First-principles data

formula  symmetry  experiment  functional  remark  result
AlO  I4/mmm  -  r2SCAN  -  highest Γ-point phonon frequency of the simulation cell 744.2 cm⁻¹
Au2CrInO4  C2/m  -  r²SCAN0  not the ground state  largest single-site spin moment (m_max) 2.939 μB
SnGeSiO6  P312  -  HSE06  -  C33 375.7 GPa; C44 149.7 GPa; Poisson's ratio (Voigt–Reuss–Hill average) 0.258; polycrystalline longitudinal sound velocity 8.562 km/s; aggregate shear-wave velocity V_S 4.892 km/s; Debye temperature from elastic constants 762.9 K
Na2O  Fm-3m  volume = 14.25 Å³/atom (diffraction)  PBEsol  -  atomic volume 14.1 Å3/atom